Computed values

## Si₂SSe₃ in C2
PBEsol results
E_form: -0.5 eV per atom

## lead zirconate in P4mm, +1.5% biaxial strain in the (100) plane
CHGNet 0.3.0 (machine-learned potential) results
E_strain: 3.666 meV per atom
mean in-plane normal stress in the tension-positive convention: 2.425 GPa

## RuGe in Pm3̄m, -1.2% uniaxial strain along [001]
PBEsol results
remark: without LO-TO splitting
highest phonon wavenumber at q = 0 (without LO–TO splitting): 174 1/cm

## Fe₄C in P4̄3m, on the lattice of Fe4N
PBE results
spin polarisation of the electronic states near the Fermi level: -61.94 %
highest spin magnetic moment among all atomic sites: 2.135 Bohr magnetons

## barium iron niobate in Amm2
CHGNet 0.3.0 (machine-learned potential) results
average volume per atom: 14 Å3/atom

## SrBaSi₄ in P2/m, +1.5% biaxial strain in the (010) plane
PBEsol results
d_max from Ba to its first coordination shell: 3.270 angstrom
out-of-plane strain ε⊥ for the (010) orientation: -0.782 %

## ScGa2AlN4 in Pm
PBE results
average volume per atom: 12 Å3/atom

## Co₂PdZrSi₄ in Pm, at 8 GPa
PBEsol results
length of lattice vector a: 4.245 angstrom
lattice constant b: 4.041 angstrom
lattice parameter c: 6.040 angstrom
calculated density: 6.861 g/cc
mean nearest-neighbor separation: 2.308 angstrom
average nearest-neighbor distance at the 6-coordinate Pd site: 2.521 angstrom

## GeSn5N8 in F-43m, -1.5% uniaxial strain along [001]
PET-OMat-S (machine-learned potential) results
average volume per atom: 13 Å3/atom

## Sn₂Au₇Rb₄ in R3̄m, +2.25% biaxial strain in the (11-20) plane, other dimensions held
WC results
density of states within about 0.4 eV of the Fermi energy: 0.237 states/eV per atom
E_strain: 8.507 meV per atom
mean in-plane normal stress in the tension-positive convention: 1.865 GPa

## Ru₂PbCaO₆ in Imm2
PBE results
average volume per atom: 12 Å3/atom

## NiIrTi₂Si₂ in Pmn2₁, -1.5% biaxial strain in the (100) plane
CHGNet 0.3.0 (machine-learned potential) results
E_strain: 1.598 meV per atom
mean in-plane normal stress in the tension-positive convention: -1.324 GPa

## Sn₃Si₅ in C2/c, -3.6% uniaxial strain along [100], other dimensions held
GFN1-xTB (tight binding) results
E_strain: 13.60 meV per atom
σ (uniaxial, tension positive): -4.827 GPa

## molybdenum diphosphide in C2/m, +1.12% shear strain between [010] and [001]
LDA results
calculated energy band gap: 0.0 eV
experimental value: unstrained MoP2 (orthorhombic Cmc21): band gap = 0 eV (metallic, no gap)

## Al₃GaO₆ in R3, +0.75% biaxial strain in the (0001) plane
MACE-MPA-0 (machine-learned potential) results
lowest optical phonon frequency at Γ (imaginary shown as negative): 206.3 1/cm

## SiSn in R3̄m, +1% biaxial strain in the (11-20) plane
PET-OMat-S (machine-learned potential) results
average volume per atom: 28 Å3/atom

## Nb₂SSe₃ in P3m1
PBE+D3(BJ) results
average volume per atom: 21 Å3/atom

## C14 Mn₂Ta, -2% biaxial strain in the (10-10) plane
PBEsol results
remark: doubtful
net magnetic moment μ: 0.0 μB/atom

## Mg2PI in P3m1
PBE results
bulk modulus K: 44 GPa

## Ba₃AsPO₈ in R3m
PBE results
average volume per atom: 16 Å3/atom

## orthorhombic NiLi₂O₂
r²SCAN results
average volume per atom: 9 Å3/atom
experimental value: volume = 9.39 Å³/atom (diffraction)

## CrMoN2 in P3m1, -3% uniaxial strain along [1-100]
PBE results
length of lattice vector a: 5.501 angstrom
lattice parameter c: 5.435 angstrom
calculated density: 8.054 g/cc
mean nearest-neighbor separation: 2.043 angstrom
minimum first-shell coordination distance d_min of Mo: 2.046 angstrom
d_max from Mo to its first coordination shell: 2.184 angstrom

## hexagonal diamond silicon
PBEsol results
remark: without LO-TO splitting
highest phonon wavenumber at q = 0 (without LO–TO splitting): 512 1/cm
experimental value: highest zone-centre phonon = 516 cm⁻¹ (4-layer polytype, powder, Raman at room temperature)

## Al₂Ga₃P₅ in R3m, on the lattice of Ga3Al2As5
PET-OMat-S (machine-learned potential) results
remark: without LO-TO splitting
highest phonon wavenumber at q = 0 (without LO–TO splitting): 398 1/cm

## Al₃InN₄ in Cm, +3% uniaxial strain along [010], other dimensions held
HSE06@PBE results
calculated lowest direct bandgap: 3.434 eV

## TbH2 in Fm-3m
LAK results
remark: not the ground state
⟨vF⟩: 0.542 10⁵ m/s
spin polarisation of the electronic states near the Fermi level: -92.33 %
highest spin magnetic moment among all atomic sites: 5.884 Bohr magnetons
experimental value: ordered moment = 7.9 μB (for Tb, 4 K, powder neutron diffraction)

## HfSSe in P2₁/m, +0.8% uniaxial strain along [001]
PBE+D3(BJ) results
lowest optical phonon frequency at Γ (imaginary shown as negative): 57.65 1/cm

## MgAg2Al in Fm-3m
PBE results
remark: without LO-TO splitting
highest phonon wavenumber at q = 0 (without LO–TO splitting): 234 1/cm

## Al₂Ga₃BN₆ in P3m1
r²SCAN results
reciprocal of the direction-averaged inverse hole effective mass: 0.640 m_e

## barium iron tantalate in P4/mmm
r²SCAN results
remark: doubtful: it includes the strain energy of another functional's geometry
E_form: -2.9 eV per atom

## PtCoFe₆ in P4/mmm, -3.6% uniaxial strain along [110]
PBE results
average strain perpendicular to the loading direction: 1.366 %

## NbV₂TiO₈ in Cmm2, +3.38% shear strain between [001] and [100]
PBEsol results
net magnetic moment μ: 0.2 μB/atom